First-principles data

Sc2CdGa3 (space group P3m1); SOGGA; V/N: 18.1 Å³ per atom
MnRhTe (space group F-43m); TM; V/N: 18.6 Å³ per atom
PbTa2O6 (space group P4/mmm); DFT (PBEsol) (remark: doubtful); electron effective mass m*: 0.43 mₑ
Sc2NiZn3 (space group R-3m); DFT (r2SCAN); V/N: 15.7 Å³ per atom
Li4CuNBrCl (space group Imm2), +1% equibiaxial strain in (010); DFT (r2SCAN); calculated minimum vertical band gap: 1.558 eV
InAl2P3 (space group Pmn21); hybrid DFT (HSE06); calculated band gap Eg: 1.90 eV
Mg3TaN3 (space group Cmcm), +1% biaxial strain in the (100) plane; DFT (PBEsol); V/N: 13.1 Å³ per atom
VAl (space group P21/m); DFT (PBEsol); calculated band gap Eg: 0.00 eV
RbClF2 (space group R-3m); r2SCANh; calculated band gap Eg: 4.90 eV
MgLa2SnO6 (space group R-3); SOGGA (remark: without LO-TO splitting); highest-frequency Γ mode without LO–TO splitting: 671 cm-1; vs expt.: MgLa2SnO6 (P21/c): highest zone-centre phonon 668.6 cm⁻¹ (powder, Raman)
MgTiRhGa (space group F-43m); MS1; V/N: 15.0 Å³ per atom
CdHg4Zn3Te8 (space group R3m); optB86b-vdW (remark: doubtful: it includes the strain energy of another functional's geometry); E_form: -0.21 eV per atom
PdNiGe (space group P4/nmm), -1% axial strain in the [001] direction; DFT (LDA); V/N: 12.9 Å³ per atom
In5As4P (space group Imm2); hybrid DFT (HSE06); V/N: 27.9 Å³ per atom
BeCd2S2Se (space group I-4m2); DFT (LDA); calculated band gap Eg: 1.07 eV
LaScCu2O2Te2 (space group P4mm); MACE-MPA-0 (machine-learned potential) (remark: doubtful: the cell is unstable against strain in DFT); second-order elastic constant C11: 126.2 GPa; second-order elastic constant C12: 34.72 GPa; second-order elastic constant C13: 41.28 GPa; second-order elastic constant C33: 79.49 GPa; second-order elastic constant C44: -48.26 GPa
TaSi (space group I41md); hybrid DFT (HSE06); calculated band gap Eg: 0.00 eV
Fe2Co3Si (space group P-3m1); DFT (r2SCAN); density: 7.848 g cm⁻³; mean distance to the closest neighbouring atom: 2.428 Å; lattice parameter a: 3.978 Å; c: 4.889 Å; mean bond length between the Si site and its 8 nearest neighbours: 2.438 Å
SnGe5Se5Te (space group P3m1); DFT (PBEsol); incompressibility: 47 GPa
Li2PdAl (space group F-43m); r2SCAN+SOC; calculated band gap Eg: 0.00 eV
LaSnO (space group P4/nmm); DFT (LDA); DOS near EF (about ±0.2 eV): 0.226 states/eV per atom
SrSn2Te3 (space group P-3m1); DFT (r2SCAN) (remark: doubtful); one-third of the trace of the high-frequency dielectric tensor: 14.82; polarization-averaged long-wavelength refractive index: 3.849
Pt4TiGa3Ge4 (space group P-43m); MACE-MPA-0 (machine-learned potential); V/N: 18.2 Å³ per atom
scheelite-type BaWO4 (space group I41/a), at 1.5 GPa; DFT (PBEsol); V/N: 16.1 Å³ per atom
Mg2ZnCdSe4 (space group Cm); r2SCAN+D3(BJ)-ATM; hole conductivity effective mass (directional harmonic mean): 0.462 mₑ
ScBiO2I2 (space group P4mm), lattice fixed to that of YBiO2I2; SevenNet-l3i5+D3(BJ) (machine-learned potential) (remark: without LO-TO splitting); highest-frequency Γ mode without LO–TO splitting: 469 cm-1
ScTi2TaO8 (space group I-4m2); hybrid DFT (HSE06); calculated band gap Eg: 4.32 eV
Ca2Bi2O7 (space group P-1); PET-OMat-S (machine-learned potential); isotropic shear modulus μ (Hill approximation): 21.13 GPa; Hill-averaged Young's modulus: 57.03 GPa; Poisson's ratio νH in the Hill approximation: 0.349; aggregate compressional wave velocity VP: 4.081 km/s; isotropic aggregate VS: 1.964 km/s; Debye temperature (elastic): 256.6 K
Lu2TeH4 (space group R-3m); MACE-MPA-0 (machine-learned potential); V/N: 12.5 Å³ per atom
Ca2LaSc (space group P4mm); hybrid DFT (HSE06) (remark: without LO-TO splitting); highest-frequency Γ mode without LO–TO splitting: 186 cm-1
CaV2O6 (space group C2/m); DFT (r2SCAN); calculated minimum vertical band gap: 3.254 eV
RbNaBr2 (space group R-3m); DFT (PBEsol); E_form: -1.74 eV per atom